Calculated properties

PBEsol run on KPtO6I [P312], +1.5% biaxial strain in the (11-20) plane, other dimensions held finished: theoretical minimum direct band gap = 2.029 eV
r²SCAN run on tetragonal Hf2PdSb3 [P-4m2] finished: mean atomic volume = 22 Å³/atom
PBEsol run on rhombohedral Ca2Pt3Sb [R-3m] finished: bulk modulus B_0 = 125 GPa
r²SCAN run on trigonal TaV2SiC4 [P3m1] finished: lowest zone-center optical phonon frequency (negative if imaginary) = 79.81 1/cm
PBEsol run on orthorhombic PbSi4C [Imm2], under uniaxial strain of -2.4% in the [010] direction finished: density of states within about 0.2 eV of the Fermi energy = 0.281 states/eV per atom, energy difference ΔE with respect to the unstrained lattice = 4.331 meV atom⁻¹, uniaxial stress (+ tensile, − compressive) = -3.028 GPa
PET-OMat-S (machine-learned potential) run on rhombohedral Ge3C [R-3m] finished: Hill shear modulus = 44.28 GPa, isotropic Young's modulus in the Voigt–Reuss–Hill (VRH) scheme = 109.4 GPa, elastic tensor component C11 = 114.9 GPa, elastic tensor component C12 = 24.64 GPa, elastic tensor component C13 = 46.08 GPa, elastic tensor component C33 = 180.3 GPa
r²SCAN run on hexagonal CsTlY2Se4 [P-6m2] finished: mean atomic volume = 31 Å³/atom
PBEsol run on Na3InP2 [Ibam] finished: mean atomic volume = 24 Å³/atom [measured: Na3InP2 (P21/c): volume 22.15 Å³/atom (diffraction)]
r²SCAN run on Rb2Li2ThO4 [C2/m], +2.25% biaxial strain in the (010) plane finished: energy difference ΔE with respect to the unstrained lattice = 6.197 meV atom⁻¹, mean in-plane stress σ_∥ (positive = tensile) = 2.596 GPa
optB88-vdW run on cubic Ir2SnPb3 [Pn-3m] finished: mean atomic volume = 25 Å³/atom
MACE-MPA-0 (machine-learned potential) run on AgYAl [P63/mmc] finished: mean atomic volume = 22 Å³/atom
PBEsol run on cubic Sc3AlN4 [Pm-3m], under uniaxial strain of -2.25% in the [001] direction finished: lowest zone-center optical phonon frequency (negative if imaginary) = -100.5 1/cm